{"compound": "chalcopyrite AgGaS2", "space_group": "I-42d", "system": "-0.75% uniaxial strain along [001]", "method": "PBEsol", "min. optical phonon freq. at Γ (imag. as negative) [1/cm]": 34.10}
{"compound": "CdHg4SSeTe3", "space_group": "Cm, no. 8", "method": "Stillinger-Weber (force field)", "volume per atom [Å3/atom]": 31}
{"compound": "Hf2TiS6", "space_group": "P-3m1, no. 164", "method": "DD-r2SCANH+SOC", "calculated E_g [eV]": 1.2}
{"compound": "cupric sulfate", "space_group": "I-4, no. 82", "system": "fixed AgSO4 cell", "method": "HSE06", "remark": "doubtful: the cells may be in different spin or electronic states, so their differences needn't come from the stated change", "calculated E_g [eV]": 3.6}
{"compound": "Ba4AsSbBr2", "space_group": "P2/m", "method": "PBEsol", "remark": "doubtful", "electron effective mass [m_0]": 0.40}
{"compound": "ε-tetramanganese nitride", "system": "+1.5% strain along [001], no Poisson relaxation", "method": "r2SCAN+SOC", "net spin moment [Bohr magnetons per atom]": 2.8, "experimental value": "unstrained Mn4N (Pm-3m): saturation moment per atom = 0.228 μB (powder, 77 K, Faraday balance)"}
{"compound": "manganese(II) niobate", "space_group": "C2/m, no. 12", "method": "r2SCAN", "remark": "without LO-TO splitting", "maximum zone-center phonon frequency (no LO-TO splitting) [1/cm]": 840}
{"compound": "LiAg3I4", "space_group": "I-42m, no. 121", "system": "+3% biaxial strain parallel to (001), zero out-of-plane strain", "method": "PBEsol", "remark": "without LO-TO splitting", "maximum zone-center phonon frequency (no LO-TO splitting) [1/cm]": 230}
{"compound": "GeV2C2Sn", "space_group": "P3m1, no. 156", "system": "fixed GeSi2C2Sn cell", "method": "r2SCAN-L", "N(E) within ~0.2 eV of E_F [states/eV per atom]": 0.757}
{"compound": "Be2CdHgSe4", "space_group": "I-4", "method": "DD-r2SCANH", "calculated lowest direct bandgap [eV]": 2.498}
{"compound": "Ba2Bi2S5", "space_group": "C2/m, no. 12", "method": "r2SCAN", "a-axis lattice constant [Å]": 14.61, "b lattice parameter [Å]": 5.376, "length of lattice vector c [Å]": 8.506, "theoretical density [g/cc]": 5.185, "avg. NN distance r_NN [Å]": 2.859, "β angle of the conventional unit cell [degrees]": 125.1}
{"compound": "GePb3C3Sn", "space_group": "R3m, no. 160", "method": "HSE06", "volume per atom [Å3/atom]": 21}
{"compound": "Ta4GaGeC2", "space_group": "P-6m2, no. 187", "method": "SOGGA", "N(E) within ~0.2 eV of E_F [states/eV per atom]": 0.376}
{"compound": "BaMgB2O5", "space_group": "C2, no. 5", "system": "+1% biaxial strain parallel to (100)", "method": "HSE12s", "min. optical phonon freq. at Γ (imag. as negative) [1/cm]": 99.94}
{"compound": "K2CrO2", "space_group": "P-3m1, no. 164", "method": "r2SCAN", "min. optical phonon freq. at Γ (imag. as negative) [1/cm]": -95.23}
{"compound": "Al4TiO8", "space_group": "C2/m", "method": "PBEsol", "remark": "doubtful", "electron effective mass [m_0]": 1.89}
{"compound": "CrB-type tungsten monoboride", "system": "-1.2% uniaxial strain parallel to [010]", "method": "r2SCAN+rVV10", "calculated E_g [eV]": 0.0, "experimental value": "unstrained WB (β, orthorhombic Bf CrB-type, Cmcm): band gap = 0 eV (metallic, no gap)"}
{"compound": "Ag5In", "space_group": "R32, no. 155", "method": "HSE03", "calculated E_g [eV]": 0.0}
{"compound": "Cd2ZnSe3", "space_group": "Cc, no. 9", "method": "PBEsol", "maximum zone-centre phonon frequency ω_max of the modelled cell [1/cm]": 210.5}
{"compound": "La2Ni2SiAs", "space_group": "P-6m2, no. 187", "method": "SevenNet-l3i5 (machine-learned potential)", "volume per atom [Å3/atom]": 21}
{"compound": "IrCu2Al4", "space_group": "Cmmm, no. 65", "method": "vdW-DF3-opt1", "formation energy from the elements [eV atom⁻¹]": -0.5}
{"compound": "Te4O4Se3S", "space_group": "Cm", "method": "rVV10", "electron effective mass [m_0]": 0.22}
{"compound": "HfTi3N4Br4", "space_group": "Pm, no. 6", "method": "HSE06+D3(BJ)", "volume per atom [Å3/atom]": 16}
{"compound": "BiGaO3", "space_group": "Cm, no. 8", "system": "at 9 GPa", "method": "r2SCAN+D3(BJ)-ATM", "volume per atom [Å3/atom]": 12}